Crystal & Space group & System & Method & Remark & Computed band gap [eV] & expt. \\
\hline
tetragonal MgCaAsBr & No. 129 & - & HSE06 hybrid DFT & - & 1.97 & - \\
tetragonal ordered CaS$_{0.25}$Se$_{0.75}$ & No. 123 & - & DD-RSH-CAM & - & 3.77 & - \\
InAgZn & P-6m2 & - & LAK & - & 0.00 & - \\
ZnNi4AlP & P4/mmm & - & HSE06 hybrid DFT & - & 0.00 & - \\
Sn2TiSe4Te2 & C2/m & at 4.5 GPa & rVV10 & - & 0.00 & - \\
triclinic AlCuCOCl$_{4}$ & No. 2 & -1% axial strain in the [100] direction & HSE06+D3(BJ) & doubtful: the cell may not be fully relaxed & 5.54 & - \\
rhombohedral BiGaCd$_{2}$O$_{6}$ & No. 146 & - & DFT-LDA & doubtful: the gap is so narrow that the bands may be crossed or inverted & 0.08 & - \\
rhombohedral Al$_{2}$GaIn$_{2}$Sb$_{5}$ & No. 160 & P = 2 GPa & HSE06 hybrid DFT & - & 0.67 & - \\
W3MoS5Se3 & P3m1 & +1.6% uniaxial strain along [11-20] & rVV10 & - & 0.51 & - \\
tetragonal RhRu$_{4}$MoNb$_{2}$ & No. 123 & - & HSE06 hybrid DFT & - & 0.00 & - \\
monoclinic Cu$_{3}$SrBa$_{2}$O$_{6}$ & No. 12 & under biaxial strain of +1.6% in the (100) plane & HSE06 hybrid DFT & - & 0.00 & - \\
tetragonal Al$_{3}$P$_{2}$Sb & No. 119 & [001] axis strained by +2%, remaining dimensions unchanged & HSE06 hybrid DFT & - & 1.54 & - \\
rhombohedral ordered In$_{1.5}$Al$_{0.5}$Se$_{3}$ & No. 146 & - & HSE12s+SOC & - & 0.61 & - \\
tetragonal AlAgSiO$_{4}$ & No. 82 & - & HSE06 hybrid DFT & - & 3.98 & - \\
BaGaAs & P3m1 & - & GGA-PBEsol & doubtful: the gap is so narrow that the bands may be crossed or inverted & 0.11 & - \\
orthorhombic ordered Mg$_{0.5}$Cd$_{0.5}$O & No. 59 & - & DFT-LDA & - & 1.02 & - \\
rock salt ZnO & - & under biaxial strain of -0.75% in the (110) plane & GLLB-SC & - & 2.24 & unstrained ZnO (P63mc): band gap 3.37 eV (300 K) \\
SrAlInSnO6 & R3 & - & DD-PBE0 & - & 4.50 & - \\
cubic GaSb & No. 225 & - & r2SCAN+rVV10 & - & 0.00 & GaSb (zincblende, F-43m): band gap 0.81 eV (4 K) \\
monoclinic W$_{2}$TaS$_{4}$ & No. 12 & - & HSE06 hybrid DFT & - & 0.00 & - \\
monoclinic Cd$_{2}$PbRb$_{2}$Se$_{4}$ & No. 12 & +1% axial strain in the [010] direction & DD-RSH-CAM & - & 2.41 & - \\
Pd2AuIn4 & C2/m & +1.5% shear strain between [010] and [001] & HSE06 hybrid DFT & - & 0.00 & - \\
cubic ZnInZr$_{6}$ & No. 200 & - & HSE06 hybrid DFT & - & 0.00 & - \\
trigonal BiHgRbBr$_{6}$ & No. 149 & - & r2SCANh & - & 3.42 & - \\